First-principles data

r²SCAN+rVV10 predicts that NiAs-type CoSb [P63/mmc] has a volume per atom of 16.5 Å^3/atom. In the lab, it shows a volume of 17.03 Å³/atom (diffraction).
r²SCAN+rVV10 predicts that Hg2OS [P1] has a volume per atom of 21.1 Å^3/atom.
r²SCAN+rVV10 predicts that Sn2NbSiS6 [C2] has a volume per atom of 22.9 Å^3/atom.
r²SCAN+U predicts that the strontium cobalt gallium oxide Sr2CoGaO5 [Cc] has a volume per atom of 13.4 Å^3/atom.
r²SCAN+U+rVV10 predicts that the nickel tin oxide Ni2SnO5 [C2/c] has a volume per atom of 10.1 Å^3/atom.
DFT-r2SCAN gives Ca2Y2O5 [P-3m1] a volume per atom of 13.9 Å^3/atom.
r²SCAN+U gives the cesium titanium oxide CsTiO2 [I-42d] a volume per atom of 19.1 Å^3/atom.
r²SCAN+rVV10 gives the magnesium cobalt antimonide MgCoSb6 [C2/m] a volume per atom of 26.6 Å^3/atom.
DFT-r2SCAN gives the zirconium zinc nitride Zr2ZnN [Cmcm] a volume per atom of 15.6 Å^3/atom.
DFT-r2SCAN gives lanthanum vanadate [I4_1/a] a volume per atom of 13.5 Å^3/atom. Measurements on LaVO4 (P21/c) find a volume of 13.90 Å³/atom (293 K, diffraction).
DFT-r2SCAN predicts that the Ti-Mn-Co-Ga compound Ti15Mn8Co8Ga [F-43m] has a volume per atom of 12.8 Å^3/atom.
r²SCAN+rVV10 gives the silver zinc scandium selenide AgZn3ScSe5 [P3m1] a volume per atom of 22.3 Å^3/atom.
DFT-PBEsol predicts that the barium nickel nitride BaNiN [P4_2/mmc] has a volume per atom of 17.9 Å^3/atom. Experimentally, BaNiN (Pnma) has a volume of 19.89 Å³/atom (diffraction).
DFT-r2SCAN gives the strontium germanide Sr6Ge [P4/nmm] a volume per atom of 50.0 Å^3/atom.
r²SCAN+U gives the platinum chromium titanium oxide Pt2CrTiO6 [P31m] a volume per atom of 10.9 Å^3/atom.
DFT-r2SCAN gives the barium gallium selenide Ba2GaSe3 [P2_1/c] a volume per atom of 34.8 Å^3/atom.
DFT-r2SCAN predicts that the platinum scandium zirconium oxide PtSc2ZrO6 [Cm] has a volume per atom of 12.0 Å^3/atom.
DFT-r2SCAN gives Fe16Al6GeO32 [P1] a volume per atom of 10.3 Å^3/atom.
DFT-r2SCAN gives the copper hafnium oxide Cu2HfO3 [P2_1/c] a volume per atom of 12.9 Å^3/atom.
r²SCAN+U gives Mn2FeRuO6 [Ibca] a volume per atom of 10.8 Å^3/atom.
DFT-r2SCAN gives the ruthenium silicide RuSi3 [P1] a volume per atom of 15.6 Å^3/atom.
DFT-r2SCAN predicts that Ag3VO4 [P-421c] has a volume per atom of 14.2 Å^3/atom. In experiments on Ag3VO4 (C2/c), the volume is 14.58 Å³/atom (100 K, diffraction).
DFT-r2SCAN predicts that the Sr-Ga-Sn compound SrGaSn5 [P1] has a volume per atom of 33.4 Å^3/atom.
DFT-r2SCAN gives the manganese iron germanide MnFeGe2 [Cmmm] a volume per atom of 14.8 Å^3/atom.
DFT-r2SCAN gives Ti4O4N [I4/m] a volume per atom of 10.1 Å^3/atom.
DFT-r2SCAN gives the radium copper oxide RaCu2O2 [I4_1/amd] a volume per atom of 17.5 Å^3/atom.
DFT-r2SCAN gives the tantalum cobalt silicide TaCoSi2 [Cmcm] a volume per atom of 12.8 Å^3/atom.
r²SCAN+rVV10 predicts that RhGa3P2 [C2/m] has a volume per atom of 18.1 Å^3/atom.
DFT-r2SCAN gives LaCmAu2 [C2/m] a volume per atom of 26.4 Å^3/atom.
r²SCAN+U gives the cobalt gallium fluoride Co2GaF7 [P2_12_12] a volume per atom of 11.4 Å^3/atom.
DFT-r2SCAN predicts that the titanium platinum germanide Ti8Pt9Ge8 [F-43m] (spin polarisation off) has a volume per atom of 17.3 Å^3/atom.
r²SCAN+rVV10 predicts that Ga(HF2)F2 [Cc] has a volume per atom of 9.9 Å^3/atom.